Within HSE, B2 CoAl (space group Pm-3m) (remark: in its own antiferromagnetic order) is found to have a magnetic moment of 0.00 μB/atom.
As measured, Er2CdS4 (Fd-3m) has a = 11.19 Å (spinel). Within BEEF-vdW, Er2CdS4 (space group Fd-3m) is found to have a lattice constant a of 11.259 Å.
Within HSEsol, K3B6O10Br (space group R3m) is found to have a formation energy of -2.52 eV/atom.
In experiments on HfCo2 (Fd-3m), a = 6.908 Å (MgCu2 type). Within optB88-vdW, C15 HfCo2 is found to have a lattice constant a of 6.839 Å.
As measured, Na3VB6O13 (P212121) has a = 7.736, b = 10.188, c = 12.57 Å (273 K, diffraction, on the paper's own axes). Within rVV10, Na3VB6O13 (space group P2_12_12_1) is found to have a lattice constant a of 7.680 Å, a lattice constant b of 10.269 Å and a lattice constant c of 12.474 Å.
Mg7Si4O14(OH)2 (space group C2) was studied in r²SCAN, where its formation energy equals -2.84 eV/atom.
Experiment gives CaAl4O7 (C2/c) a volume of 12.40 Å³/atom (diffraction). grossite CaAl4O7 was studied in BEEF-vdW, where its volume equals 12.9 Å³/atom.
In experiments on CsErZnSe3 (Cmcm), the optical gap is 2.56 eV (for the face normal to the 10.9 Å axis, at an unstated temperature, by optical absorption, on a single crystal). CsErZnSe3 (space group Cmcm) (on the r2SCAN+rVV10 structure) was studied in HSE (remark: 4f levels left out), where its calculated least direct gap equals 3.13 eV.
In experiments on BiSeI (Pnma), a = 8.707, b = 4.22, c = 10.584 Å (on the paper's own axes). Within RPBE, BiSeI (space group Pnma) (remark: it relaxed far from the starting structure) is found to have a lattice constant a of 11.530 Å, a lattice constant b of 4.399 Å and a lattice constant c of 12.675 Å.
As measured, KI (Fm-3m) has a refractive index of 1.63 (infrared optical material). Within r2SCANh, KI (space group Fm-3m) (remark: of the electrons alone, at long wavelengths) is found to have a refractive index of 1.64 and a birefringence of 0.000.
Measurements on TlBr (Pm-3m) find a longitudinal speed of sound of 2.133 km/s (CsCl type, single crystal, 293 K, Hill average of single-crystal constants, ultrasonic pulse), a transverse speed of sound of 1.096 km/s (CsCl type, single crystal, 298 K, Hill average of single-crystal constants, ultrasonic pulse) and a Debye temperature of 114.5 K (CsCl type, single crystal, 300 K, from elastic constants, Hill average of single-crystal constants, ultrasonic pulse). Within MS2, CsCl-type TlBr (space group Pm-3m) is found to have a longitudinal speed of sound of 2.27 km/s, a transverse speed of sound of 1.18 km/s and a Debye temperature of 125 K.
In the lab, GdIr2 (Fd-3m) shows a net moment of 2.33 μB/atom (roughly, by magnetic measurements). Within r²SCAN, C15 GdIr2 is found to have a magnetic moment of 2.35 μB/atom.
YAu3 (space group Pmmn) was studied in MS2, where its volume equals 19.2 Å³/atom.
Within B3LYP, CuAlTe2 (space group I-42d) is found to have a formation energy of -0.62 eV/atom.
CsLiSO4 (space group Pnma) was studied in revPBE+D3, where its formation energy equals -1.90 eV/atom.
In experiments on CoO (Fm-3m), the electronic permittivity is 5.3 (experimental column of Table I). Within r2SCAN+U with independent particles and G0W0's gap, cubic CoO (space group Fm-3m) (r2SCAN+U relaxed structure) is found to have an electronic permittivity of 5.40.